At the r2SCAN level, W5Fe in P4/mmm, No. 123 (remark: without LO-TO splitting) shows a highest zone-center phonon of 255 cm-1.
According to evGW@r2SCAN, Na2PtSe2 in Cmc2_1, No. 36 (uniaxially strained by +1.2% along [010]) has a calculated band gap of 2.33 eV.
At the HSE06 level, Sr2Cd3O5 in Immm, No. 71 (remark: doubtful) shows a calculated band gap of 0.82 eV.
At the LDA level, orthorhombic AgAlO2 ((001) plane strained biaxially by -3.6%, remaining dimensions unchanged) shows a calculated smallest direct gap of 1.085 eV.
At the N12 level, Lu3CuO6 in P-1 shows a volume of 12.1 Å³/atom.
According to optB86b-vdW, Pd2Al in Cmc21 has a density of states within about 0.2 eV of the Fermi level of 0.320 states/eV per atom.
At the LDA level, Sn2SeS in Pmc2_1, No. 26 shows a volume of 24.0 Å³/atom.
According to PBEsol, NaLi3Zn2Ge2Se8 in P1, No. 1 has a calculated band gap of 1.86 eV.
At the WC level, GeSi2 in P-3m1, No. 164 (-0.5% isotropic strain within the (0001) plane) shows a calculated smallest direct gap of 1.174 eV.
At the MS0 level, AlGe in P-1, No. 2 shows a density of states within about 0.2 eV of the Fermi level of 0.022 states/eV per atom.
At the PET-OMat-S (machine-learned potential) level, Ti4RhPd in P4/mmm shows a volume of 15.8 Å³/atom.
According to r2SCAN, SmOsGe3 in I4mm, No. 107 (lattice fixed to that of LaOsGe3) has a density of states within about 0.2 eV of the Fermi level of 0.843 states/eV per atom, a spin polarisation near the Fermi level of 53.77 % and a largest spin moment on one atom of 5.286 μB.
At the PBEsol level, Ge5Sn3C6 in Cm, No. 8 shows a formation energy of 0.67 eV/atom.
At the r2SCAN+D4 level, Sr3AlPO3 in P6_3/mmc, No. 194 shows an electron effective mass of 0.24 m_e.
At the AM05 level, Pt3Ni2Au in P4/mmm, No. 123 (pressurized to 10 GPa) shows a volume of 13.3 Å³/atom.
According to LDA, MAX-phase V2GaC has a volume of 11.4 Å³/atom.
At the PBEsol level, RhB in Immm, No. 71 shows a density of states within about 0.2 eV of the Fermi level of 0.467 states/eV per atom, a mean Fermi velocity of 3.546 10⁵ m/s, a Drude plasma energy (mean over directions) of 4.397 eV and a resistivity times mean free path, ρλ (mean over directions) of 11.22 10⁻¹⁶ Ω m².
At the MACE-MPA-0 (machine-learned potential) level, AgHfPO5 in C2/c, No. 15 shows a volume of 13.7 Å³/atom.
At the HSE06 level, TaVIr2O8 in Immm shows a formation energy of -1.80 eV/atom.
At the rVV10 level, Sn4S5Se3 in Pm, No. 6 (remark: doubtful) shows an electron effective mass of 0.32 m_e.
At the AM05 level, InGa2P3 in Imm2, No. 44 shows a volume of 22.1 Å³/atom.
According to HSE12, W2GaC in P6_3/mmc, No. 194 (pressurized to 3 GPa) has a lowest optical phonon at the zone centre (negative if imaginary) of 62.33 cm⁻¹.
At the LDA level, ScBiO4 in P2/c, No. 13 (remark: doubtful) shows a hole mass (harmonic mean over directions) of 2.152 m_e.
At the MACE-MPA-0+D3(BJ) (machine-learned potential) level, In2Ga2TeS5 in Cm, No. 8 shows a bulk modulus of 34 GPa.
According to HSE06, SrSnSb2O8 in C2/m, No. 12 has a calculated band gap of 3.34 eV.
At the LDA level, PtGe in P2_13, No. 198 shows a volume of 15.8 Å³/atom. Measurements on PtGe (Pnma) find a volume of 16.14 Å³/atom (diffraction).
According to r2SCAN, MgLi2SiTe4 in I-42m, No. 121 (uniaxially strained by -2% along [100]) has an energy relative to the unstrained cell of 0.844 meV/atom and a uniaxial stress, positive in tension of -0.431 GPa.
According to r2SCAN+D3(BJ), 1T-SnSe2 in P-3m1 (+3% shear strain between [11-20] and [1-100]) has a lowest optical phonon at the zone centre (negative if imaginary) of 121.2 cm⁻¹.
At the MACE-MPA-0 (machine-learned potential) level, hexagonal FeGe (-3% isotropic strain within the (10-10) plane) shows a lowest optical phonon at the zone centre (negative if imaginary) of 127.8 cm⁻¹.
According to PBEsol, Au2CdI4 in I-42m, No. 121 has an electron effective mass of 0.13 m_e.
According to r2SCAN+D3(BJ), BaSr3I4Br4 in Pm, No. 6 (remark: doubtful: it includes the strain energy of another functional's geometry) has an energy of mixing from BaIBr and SrIBr in the Pnma structure of 4.001 meV/atom.
At the GW (G₀W₀@HSE06) level, Al2Se5 in I4/m, No. 87 (uniaxially strained by -2% along [100]) shows a calculated smallest direct gap of 2.929 eV.